Task: estimate the LDA result for beta-Hg2MoO4 (space group P21/c) (+2.4% uniaxial strain along [001], other dimensions held).
Answer: hole eff. mass (directional harmonic avg.) 0.745 m0

Task: estimate the PBE result for Zr2NbO6 (space group #164).
Answer: lattice constant a 3.591 Å, c-axis length 8.798 Å, density 6.274 g/cm³ and mean nearest-neighbour (NN) spacing 2.183 Å

Q: What does PBE give for NaMgAs (space group #129) (biaxially strained by -1.2% in the (001) plane)?
A: The lattice constant a is 4.366 Å, the c-axis length is 7.226 Å, the density is 2.946 g/cm³, the mean nearest-neighbour (NN) spacing is 2.798 Å, the minimum first-shell distance around Mg is 2.696 Å and the largest Mg–ligand distance in the first coordination shell is 2.696 Å.
When unstrained NaMgAs (P4/nmm) is measured, a = 4.417, c = 7.13 Å (diffraction).

Q: What does PBE+D3(BJ) give for AuCuSn8 (space group #21) (-0.5% strain applied along the [010] axis)?
A: The N(E) within ~0.2 eV of EF is 0.430 states/eV per atom, the elastic strain energy is 0.146 meV per atom and the uniaxial stress σ (positive in tension) is -0.219 GPa.

Task: estimate the MACE-MPA-0 (machine-learned potential) result for BaSrFeBiO6 (space group #216) (biaxially strained by +2.4% in the (001) plane) (remark: not the ground state).
Answer: mean atomic volume 14.8 Å3/atom

Q: What does AM05 give for ideal beta-cristobalite germanium(IV) oxide (biaxially strained by +1% in the (110) plane)?
A: The elastic strain energy is 2.109 meV per atom and the average in-plane stress (σxx + σyy)/2 (tensile > 0) is 1.583 GPa.

Q: What does MACE-MPA-0 (machine-learned potential) give for Mn3Co2NiSi6 (space group #65)?
A: The bulk modulus K is 150 GPa.

Task: estimate the PBE result for Al2SbP (space group #115) (constrained to the Al2SbAs lattice).
Answer: mean nearest-neighbour (NN) spacing 2.547 Å and ⟨d⟩ from the P site to its 4 NNs 2.500 Å

Task: estimate the PBEsol result for Nb3CS2 (space group #164).
Answer: mean atomic volume 14.0 Å3/atom

Task: estimate the rev-vdW-DF2 result for WTiS3Se (space group P3m1) (at 4.5 GPa).
Answer: lattice constant a 3.262 Å, c-axis length 11.43 Å, density 6.419 g/cm³, mean nearest-neighbour (NN) spacing 2.424 Å, minimum first-shell distance around S 2.386 Å and largest S–ligand distance in the first coordination shell 2.413 Å

Task: estimate the TPSS result for Cs2PbO3 (space group #36) (at 4 GPa).
Answer: conduction-band effective mass 0.49 m0

Q: What does GW (G0W0 from PBEsol) give for magnesium silicon nitride (space group #160)?
A: The theoretical minimum direct energy gap is 2.946 eV.
As measured, MgSiN2 (Pna21) has a smallest direct gap of 6.35 eV (film, optical transmittance).

Task: estimate the MACE-MPA-0+D3(BJ) (machine-learned potential) result for MgZn3O4 (space group #156) (biaxially strained by -2.25% in the (10-10) plane).
Answer: elastic strain energy 6.572 meV per atom and average in-plane stress (σxx + σyy)/2 (tensile > 0) -3.796 GPa

Task: estimate the PBE result for K2BaSi4 (space group #46) (remark: without LO-TO splitting).
Answer: highest optical phonon frequency at Γ 482 cm^-1

Q: What does LDA give for GaVCSn (space group #156) (remark: doubtful: it includes the strain energy of another functional's geometry)?
A: The formation energy is 0.56 eV/atom.

Task: estimate the optB88-vdW result for pentafluorophosphorane (space group #194).
Answer: theoretical band gap 7.03 eV

Task: estimate the vdW-DF-cx result for Li4PCl (space group R-3m) (-4.5% biaxial strain in the (0001) plane, other dimensions held).
Answer: theoretical minimum direct energy gap 0.575 eV

Task: estimate the PBEsol result for TaIrO4 (space group #65).
Answer: theoretical band gap 0.00 eV

Task: estimate the PBEsol0 result for LaNdO3 (space group #156).
Answer: largest single-site spin moment (m_max) 2.821 Bohr magnetons

Task: estimate the r²SCAN+SOC result for NbZrTi2Si8 (space group #38) (remark: doubtful: it includes the strain energy of another functional's geometry).
Answer: formation energy -0.53 eV/atom

Q: What does PBEsol give for MnFeNi2 (space group Pmmm) (remark: not the ground state)?
A: The net spin moment is 1.21 μ_B/atom.

Task: estimate the r2SCAN result for Lu8Te (space group #189) (-2% strain applied along the [11-20] axis).
Answer: mean atomic volume 28.1 Å3/atom
Measurements on unstrained Lu8Te (P-62m) find a volume of 28.74 Å³/atom (diffraction).

Task: estimate the LAK result for rubidium hydrogen sulphate (space group #14) (constrained to the CsHSO4 lattice).
Answer: theoretical minimum direct energy gap 5.662 eV

Q: What does LAK give for α-Sn (space group Fd-3m)?
A: The mean atomic volume is 38.0 Å3/atom.
Measurements on Sn (Fd-3m) find a volume of 34.19 Å³/atom (diffraction).